{"compound": "NaCl-type YP", "experiment": "volume 22.69 Å³/atom (diffraction)", "method": "r2SCAN meta-GGA", "cell volume per atom [Å³/atom]": 22.9}
{"compound": "Pb2CdO2I2", "space_group": "C2/m", "method": "rev-vdW-DF2", "cell volume per atom [Å³/atom]": 25.8}
{"compound": "CaMgCu₂As₂", "space_group": "P-3m1, no. 164", "method": "r2SCAN meta-GGA", "cell volume per atom [Å³/atom]": 18.1}
{"compound": "CaGeO₃ perovskite", "space_group": "Pnma, no. 62", "experiment": "volume 10.32 Å³/atom (diffraction)", "method": "r2SCAN meta-GGA", "cell volume per atom [Å³/atom]": 10.4}
{"compound": "Sn₃O₄", "space_group": "P2₁/c, no. 14", "method": "r2SCAN+rVV10", "cell volume per atom [Å³/atom]": 16.1}
{"compound": "Os2BeSi", "space_group": "P4/mmm", "method": "r2SCAN meta-GGA", "cell volume per atom [Å³/atom]": 11.7}
{"compound": "CaLa₂Bi₂Te₃", "space_group": "I4/mmm, no. 139", "method": "r2SCAN meta-GGA", "cell volume per atom [Å³/atom]": 33.2}
{"compound": "KNa₃Pb₄O₆", "space_group": "R3, no. 146", "method": "r2SCAN meta-GGA", "cell volume per atom [Å³/atom]": 19.9}
{"compound": "ThPSe", "space_group": "I4/mmm, no. 139", "method": "r2SCAN+rVV10", "cell volume per atom [Å³/atom]": 23.1}
{"compound": "LiInGa", "space_group": "Pnma, no. 62", "method": "r2SCAN meta-GGA", "cell volume per atom [Å³/atom]": 20.3}
{"compound": "Li2PdIn", "space_group": "F-43m", "method": "DFT-LDA", "cell volume per atom [Å³/atom]": 15.1}
{"compound": "SrY₂Te₂Br₄", "space_group": "C2/m, no. 12", "method": "r2SCAN meta-GGA", "cell volume per atom [Å³/atom]": 37.7}
{"compound": "BaMg₂Sb₂", "space_group": "I4/mmm, no. 139", "experiment": "BaMg2Sb2 (P-3m1): volume 31.92 Å³/atom (diffraction)", "method": "r2SCAN meta-GGA", "cell volume per atom [Å³/atom]": 31.0}
{"compound": "LiCa4B3N6", "space_group": "Im-3m", "experiment": "volume 12.86 Å³/atom (diffraction)", "method": "r2SCAN meta-GGA", "cell volume per atom [Å³/atom]": 12.7}
{"compound": "K₂H", "space_group": "P-3m1, no. 164", "method": "r2SCAN+rVV10", "cell volume per atom [Å³/atom]": 36.5}
{"compound": "LiSrN", "space_group": "R3m", "method": "r2SCAN+rVV10", "cell volume per atom [Å³/atom]": 16.6}